First-principles data

Ni3Sn (Pmmn), (001) surface, no spin
functional: DFT (r2SCAN)
E_vac − EF: 4.70 eV

CaI8In2 (#12)
functional: r2SCAN+rVV10
volume: 43.2 Å³/atom

GeNd4Se3 (#139)
functional: r2SCAN+rVV10
volume: 26.8 Å³/atom

AgCa2Zn3 (#8)
functional: r2SCAN+rVV10
calculated VBM–CBM gap: 0.00 eV

cristobalite-type boron arsenate
functional: r2SCAN+rVV10
formation energy per atom: -1.86 eV/atom

ZnTc2O8 (P-3m1)
functional: rev-vdW-DF2
volume: 16.0 Å³/atom

GeO6Te2(011) (#14), atoms: as cut
functional: r2SCAN+rVV10
semilocal ionization energy: 9.78 eV
electron affinity at the semilocal level: 5.39 eV

Ca2FeReO6 (P21/c), neutral O vacancy
functional: DFT (r2SCAN)
change in net magnetic moment per vacancy: -2 μB

Ba2HPd10 (#35)
functional: DFT (r2SCAN)
formation energy per atom: -0.36 eV/atom

SrZnB2O5 (C2)
functional: py-sc-fermi, on r2SCAN's energies with HSE06's band edges
remark: or more
Fermi level relative to the VBM at 700 K: 2.26 eV

Li2PbO3 (C2/c)
functional: DFT (r2SCAN)
volume: 10.8 Å³/atom

Co2Ga8Mn (#65)
functional: DFT (r2SCAN)
bulk modulus: 91 GPa

chalcopyrite cadmium germanium diphosphide (#122)
functional: r2SCAN+rVV10
volume: 22.2 Å³/atom
expt.: volume 22.15 Å³/atom (diffraction)

Th2Pd2Bi (P4/mbm)
functional: DFT (r2SCAN)
formation energy per atom: -0.85 eV/atom

Al4SiC4 (P63mc)
functional: a calculation of effective masses (r2SCAN on HSE06's structure, without spin-orbit coupling)
depth of the highest opposite-spin valence state below the valence band maximum: 0.00 eV

L12 AlZr3(100)
functional: the study of a molecule's splitting in DFT (r2SCAN, on a path from the gas that only a learned potential relaxed)
remark: on the Zr side of (100)
r2SCAN activation energy for H2 dissociation from the gas phase: 0 eV